Simulation summary

[TM] 6R-TaS2 (R3m), Cr substituting for Ta (site 1 of 2), 1 in 8: density of states within about 0.4 eV of the Fermi level = 0.459 states/eV per atom, spin polarisation near the Fermi level = -5.46 %, net spin moment of the cell = 3.002 μB, largest spin moment on one atom = 2.578 μB
[rev-vdW-DF2+SOC] 2H-VSe2: density of states within about 0.2 eV of the Fermi level = 0.445 states/eV per atom, largest spin moment on one atom = 0.912 μB, largest orbital moment on one atom, in size = 0.003 μB
[MACE-MPA-0 (machine-learned potential)] cubic In2O3, Au_In center (site 1 of 2), 1 in 16: substitution energy = 4.95 eV
[HSE06] Y2Sc3AlN6 (Pm), neutral Y vacancy (site 1 of 2), 24-atom cell: calculated widest gap near the Fermi level = 1.708 eV, calculated gap between filled and empty levels = 0.000 eV
[PBEsol] NaCsGeF6 (#5): median energy of the optical transitions = 13.90 eV
[PBEsol] ordered Cd0.6Zn0.4Te(010) surface (#8), 6.7 Å film: ionization energy = 5.24 eV
[PBEsol] GaIr2 (#10), Co_Ir center (next to 6 Ga and 7 Ir), 1 in 16: substitution energy = 0.18 eV
[HSE06] ZnAu2Mn, film with its surfaces parallel to the (110) planes, about 9 Å thick: calculated band gap = 0.00 eV
[r2SCAN] Al8Mn4ScHf (#123): density of states within about 0.4 eV of the Fermi level = 0.497 states/eV per atom, spin polarisation near the Fermi level = -14.25 %, largest spin moment on one atom = 2.987 μB
[HSE06] InGa5N5As (Cm), neutral N vacancy (site 1 of 5), 36-atom cell, from the pure elements (remark: doubtful: it includes the strain energy of another functional's geometry): formation energy = 1.84 eV
[HSE06] Hg5Se3Te2 (Imm2), (010) surface, 11.1 Å film: calculated band gap = 0.87 eV
[r2SCAN] AlCoRu (#216): density of states within about 0.4 eV of the Fermi level = 0.615 states/eV per atom, spin polarisation near the Fermi level = -35.66 %, largest spin moment on one atom = 1.961 μB
[r2SCAN+D3(BJ)] Ba2WO5 (Pnma), Sn substituting for W, 1 in 4: substitution energy = 7.24 eV
[HISS] Ag2Au (#70): density of states within about 0.4 eV of the Fermi level = 0.231 states/eV per atom
[HISS] LaZnAl (Pnma), (010) surface, 9.3 Å film: density of states within about 0.2 eV of the Fermi level = 0.416 states/eV per atom
[PBEsol] alpha-Ga2O3: volume = 9.7 Å³/atom; vs experiment: Ga2O3 (C2/m): volume = 10.44 Å³/atom (273 K, diffraction)
[PBEsol] ordered Cd0.25Zn0.75Se0.5Te0.5(010) surface (#8), 4.2 Å film: electron affinity = 3.23 eV
[r2SCAN] ZnRhRuTi (#99): formation energy = -0.64 eV/atom
[HSE06+D3(BJ)] ordered GaTe0.375Se0.5S0.125 (#1), As_Te center (site 1 of 3), 1 in 6: calculated widest gap near the Fermi level = 0.753 eV, calculated gap between filled and empty levels = 0.000 eV
[r2SCAN] Mo2Ti(0001) surface (#164), 8.3 Å film: density of states within about 0.2 eV of the Fermi level = 1.018 states/eV per atom
[r2SCAN] Co3Cu2NiAl6 (Pm): formation energy = -0.47 eV/atom
[r2SCAN] Cu3Pt (#12), V_Cu^{0} center (site 2 of 3), 32-atom cell: mean outward shift of the defect site's first shell of neighbours = -0.027 Å, largest shift of a host atom = 0.037 Å
[r2SCAN] NbMo3Al2C2 (P3m1): density of states within about 0.4 eV of the Fermi level = 0.481 states/eV per atom
[LDA] LuAu4 (I4/m): density of states within about 0.2 eV of the Fermi level = 0.272 states/eV per atom